Crystal  Symmetry  Case  Method  Remark  Result  measured
AgMg2GaTe4  I-42m  -  AFQMC on the volume (with the RPA's size correction)  -  auxiliary-field QMC bulk modulus B 41.2 GPa; V<sub>0</sub> (AFQMC) 31.83 Å3/atom; AFQMC volume correction -1.3 %  -
Rb<sub>2</sub>Sb<sub>4</sub>S<sub>7</sub>  P-1  (110) surface  r²SCAN+rVV10  -  specific surface energy 0.28 J/m^2  -
HgAu<sub>2</sub>SiS<sub>4</sub>  I-42m  -  HSE06  -  theoretical min. direct gap 0.69 eV; theoretical band gap including spin-orbit coupling 0.56 eV  -
Nb3VO8  Cm  -  r2SCAN  -  density ρ 4.74 g/cm3; energy of cohesion 6.65 eV atom⁻¹  -
Fe<sub>3</sub>CoGa  R-3m  -  r²SCAN+rVV10  -  theoretical band gap 0.00 eV  -
spinel CdIn2O4  Fd-3m  (100) surface  r²SCAN+rVV10  may be polar  specific surface energy 1.66 J/m^2  -
calcite-type scandium orthoborate  R-3c  -  r²SCAN+rVV10  -  density ρ 3.47 g/cm3; energy of cohesion 7.13 eV atom⁻¹  density 3.45 g/cm³ (calcite type)
HCl (hydrogen chloride)  Cmc2<sub>1</sub>  -  r²SCAN+rVV10  -  volume 18.0 Å3/atom  volume 19.77 Å³/atom (diffraction)
beta-diboron trioxide  -  -  diffusion Monte Carlo on cohesion (with LDA's fixed nodes)  -  atomisation energy per atom calculated with diffusion QMC 6.71 eV atom⁻¹  B2O3 (phase not stated): cohesive energy 754.43 kcal/mol (single crystal, atomization enthalpy at 298.15 K)
HgInPSe  R3m  -  AFQMC on cohesion (with the RPA's size correction)  -  E<sub>coh</sub> (AFQMC) 2.626 eV atom⁻¹; ratio of the correlation contribution to the total cohesive energy 53 %  -
BaSn<sub>3</sub>S<sub>4</sub>  Pm  -  AFQMC on cohesion (with the RPA's size correction)  -  E<sub>coh</sub> (AFQMC) 4.01 eV atom⁻¹; ratio of the correlation contribution to the total cohesive energy 46 %  -
Ca<sub>2</sub>GaSbN<sub>4</sub>  Pmn2<sub>1</sub>  -  r2SCAN  -  ΔE<sub>f</sub> -0.58 eV atom⁻¹  -